First-principles data

When orthorhombic ZnHgCdTe3(010) surface (Imm2, orthorhombic) (6.9 Å thick film) is calculated with PBE, the average nearest-neighbor distance is 2.740 Å, the z_max − z_min of the slab's atomic positions is 5.025 Å and the separation of the closest pair of atoms is 2.634 Å.
We ran SevenNet-l3i5 (machine-learned potential) on the neutral Ta vacancy (VTa) (next to 4 C and 2 N) in orthorhombic NbTaCN (Pmm2, orthorhombic) (32-atom supercell, referenced to the pure elements) and found that its ΔEf is 3.19 eV.
When monoclinic V3TaP4 (Cm, monoclinic) is calculated with PBEsol, the formation energy from the elements is -0.93 eV per atom.
When trigonal Ta2Se3S (P3m1, trigonal) is calculated with PBE+D3(BJ), the formation energy from the elements is -0.88 eV per atom.
When body-centered cubic Pb is calculated with r2SCAN, the electronic density of states near the Fermi level (within about 0.4 eV) is 0.533 states/eV per atom.
We ran PET-OMat-S (machine-learned potential) on monoclinic Ga5N2PAs2 (Cm, monoclinic) and found that its Hill-averaged shear modulus GH is 55.01 GPa and its isotropic Young's modulus in the Voigt–Reuss–Hill (VRH) scheme is 136.7 GPa.
When a neutral Sb antisite on the Ga site (SbGa) in rhombohedral GaBSb2 (R3m, rhombohedral) (28-atom supercell, referenced to the pure elements) is calculated with r2SCAN, the ΔEf is 2.38 eV.
We ran PBE+D3(BJ) on a sheet of monoclinic PtSnS4 (C2/m, monoclinic) (2L) and found that its average nearest-neighbor distance is 2.429 Å, its separation of the outermost nuclei along the surface normal is 8.273 Å and its mean layer spacing is 5.447 Å.
We ran PBE+D3(BJ) on hexagonal NbSe2 (P63/mmc, hexagonal) (remark: doubtful) and found that its electronic density of states near the Fermi level (within about 0.4 eV) is 0.697 states/eV per atom.
We ran PBEsol on trigonal Cd6Se5S (P31m, trigonal) and found that its mean atomic volume is 27.5 Å^3/atom.
When a (110) film of SnO2 (thickness t ≈ 7 Å) is calculated with HSEsol, the theoretical lowest direct bandgap is 2.966 eV.
When tetragonal AlCoRhTi(110) surface (P4mm, tetragonal) (6.4 Å thick film) is calculated with revPBE, the work function is 4.20 eV.
When WC-type CrC(11-20) surface (P-6m2, hexagonal) (8.0 Å thick film) is calculated with optB88-vdW (remark: doubtful: it includes the strain energy of another functional's geometry), the surface energy σ is 3.89 J/m^2.
When orthorhombic Si2C(010) surface (C2221, orthorhombic) (11.0 Å thick film) is calculated with PET-OMAD-S (machine-learned potential) (remark: doubtful: the cells may differ in a second way, such as a distortion that only some of them made, so their differences needn't come from the stated change), the surface energy σ is 1.26 J/m^2.
We ran LDA on monoclinic In3ScO6 (Cm, monoclinic) and found that its electron effective mass m* is 0.25 m_0.
In the lab, In2O3 (R-3c) shows a volume of 12.61 Å³/atom (diffraction). We ran PBEsol on corundum-type In2O3 (R-3c, rhombohedral) and found that its mean atomic volume is 12.8 Å^3/atom.
We ran SevenNet-0 (machine-learned potential) on rhombohedral GaIn2ScO6 (R3, rhombohedral) and found that its Hill-averaged shear modulus GH is 60.76 GPa, its isotropic Young's modulus in the Voigt–Reuss–Hill (VRH) scheme is 162.2 GPa, its single-crystal elastic constant C11 is 272.5 GPa, its single-crystal elastic constant C12 is 144.1 GPa, its single-crystal elastic constant C13 is 110.7 GPa and its single-crystal elastic constant C33 is 216.3 GPa.
We ran PBEsol+D3(BJ) on a sheet of monoclinic BiSbTe3 (P2/m, monoclinic) (1L) (remark: doubtful: it includes the strain energy of another functional's geometry) and found that its formation energy from the elements is 0.00 eV per atom.
We ran HSEsol on monoclinic Bi3SbSeTe5 (Cm, monoclinic) and found that its theoretical energy band gap is 0.58 eV.
When the (10-10) surface of Mo3CrN4 (P-3m1) (7.4 Å film) is calculated with PBE (remark: doubtful), the electronic density of states near the Fermi level (within about 0.2 eV) is 0.729 states/eV per atom.
As measured, the (111) surface of Cu2O (Pn-3m) has an ionisation energy of 5.78 eV ((111) face, 90 K, 6 eV laser photoemission). We ran PBE on cubic Cu2O(111) surface (Pn-3m, cubic) (10.0 Å thick film) and found that its ionization energy is 4.85 eV.
When fluorite-type SrF2(110) surface (8.2 Å thick film) is calculated with HSE06@PBE, the theoretical energy band gap is 7.57 eV.
We ran r2SCAN on Sn substituting for V in α-V2O5 (Pmmn) (25% Sn) and found that its M_tot per cell is 1 μ_B and its max. atomic spin moment ms is 0.459 μ_B.
When monoclinic Ge4Se3S (Pm, monoclinic) is calculated with rev-vdW-DF2, the crystallographic density Dx is 5.088 g/cm³, the average nearest-neighbor distance is 2.543 Å, the a-axis lattice constant is 4.371 Å, the lattice constant b is 3.840 Å, the cell length c is 10.88 Å and the conventional unit cell angle β is 90.36 degrees.
We ran MACE-MPA-0 (machine-learned potential) on monoclinic Co6Ir(100) surface (C2/m, monoclinic) (4.1 Å thick film) and found that its surface energy σ is 2.31 J/m^2.
When a sheet of 2H-VS2 (4L) is calculated with vdW-DF, the magnetic moment per atom is 0.29 Bohr magnetons per atom.
When trigonal AlCuTe2 (P3m1, trigonal) is calculated with PBEsol, the formation energy from the elements is -0.21 eV per atom.
When Co substituting for Ni (site 2 of 2) in Fe3Ni2 (P4/mmm) (25% Co) is calculated with r2SCAN, the electronic density of states near the Fermi level (within about 0.4 eV) is 0.710 states/eV per atom, the spin polarization near EF is -60.64 %, the M_tot per cell is 20.36 μ_B and the max. atomic spin moment ms is 2.910 μ_B.
When the (010) surface of Mg2Zn2STe3 (Cm) (4.3 Å film) is calculated with PBE, the ionization energy is 5.80 eV.
We ran PBE on rhombohedral Cd2SSe(11-20) surface (R-3m, rhombohedral) (4.0 Å thick film) and found that its ionization energy is 5.37 eV.
We ran PBE on the neutral N vacancy (VN) in alpha-GaN (36-site supercell, μ_N at the N-rich limit) and found that its ΔEf is 3.59 eV.
When the neutral Zr vacancy (VZr) in hexagonal ZrCl3 (P63/mcm, hexagonal) (calculated in a cell of 24 atoms) is calculated with LDA (remark: doubtful: the average over energy may be far from the value at the Fermi level itself, and can even change the other way), the electronic density of states near the Fermi level (within about 0.4 eV) is 0.017 states/eV per atom.